compound & symmetry & case & measured & theory & calculated smallest direct gap [eV] \\
\hline
TiSiC2 & P3m1 & (11-20) surface, 8.1 Å film & - & HSE06 hybrid DFT & 1.877 \\
monoclinic InSe & - & two-dimensional (2D) nanosheet, 1 monolayer & bulk InSe (layered): smallest direct gap = 1.42 eV (optical) & LAK & 2.620 \\
BiSbSeTe$_2$ & C2/m, No. 12 & two-dimensional (2D) nanosheet, 1 monolayer & - & HSE06@PBE & 1.465 \\
Pb$_3$SnO$_4$ & Pmm2, No. 25 & two-dimensional (2D) nanosheet, 1 monolayer & - & HSE06@PBE & 3.359 \\
InGaS$_2$ & R3m, No. 160 & two-dimensional (2D) nanosheet, 1 monolayer & - & PBE+D3(BJ) & 2.078 \\
(10$\bar{1}$0)-oriented wurtzite MgTe surface & - & thickness t = 7.9 Å & bulk MgTe (β, wurtzite, P63mc): band gap = 3.49 eV (direct) & HSE06@PBE & 3.311 \\
LiZnP & - & (110) slab, ca. 14 Å thick & - & PBE+D3(BJ) & 1.325 \\
zinc-blende CuBr & - & - & band gap = 3.08 eV & revPBE & 0.248 \\
(10$\bar{1}$0)-oriented wurtzite AlP surface & P6$_3$mc, No. 186 & thickness t = 6.7 Å & bulk AlP (cubic, F-43m): smallest direct gap = 3.6 eV (4.2 K, at Γ point) & PBE+D3(BJ) & 2.136 \\
(11$\bar{2}$0)-oriented K$_4$HgP$_2$ surface & R$\bar{3}$m, No. 166 & thickness t = 5.6 Å & - & HSE06@PBE & 1.107 \\
Mg5CdO6 & C2/m & (100) surface, 13.9 Å film & - & HSE06@PBE & 2.547 \\
(11$\bar{2}$0)-oriented Al$_2$AsBi surface & P3m1, No. 156 & thickness t = 10.7 Å & - & AM05 & 0.960 \\
(010)-oriented Ta$_2$O$_5$ surface & Pmmn, No. 59 & thickness t = 13.0 Å & bulk Ta2O5 (Amm2): band gap = 4.0 eV (powder, diffuse reflectance) & GGA-PBEsol & 1.910 \\
(11$\bar{2}$0)-oriented In$_3$P$_2$As surface & P3m1, No. 156 & thickness t = 6.3 Å & - & DFT-LDA & 0.769 \\
(10$\bar{1}$0)-oriented 6H-ZnS surface & P6$_3$mc, No. 186 & thickness t = 11.1 Å & bulk ZnS (6H, P63mc): band gap = 3.84 eV & HSE06@PBE & 1.995 \\
alpha-PbO2-type SnO2 & Pbcn & (010) surface, 11.7 Å film & SnO2 (Pbcn): band gap = 3.74 eV (film, optical transmission) & GGA-PBE & 1.083 \\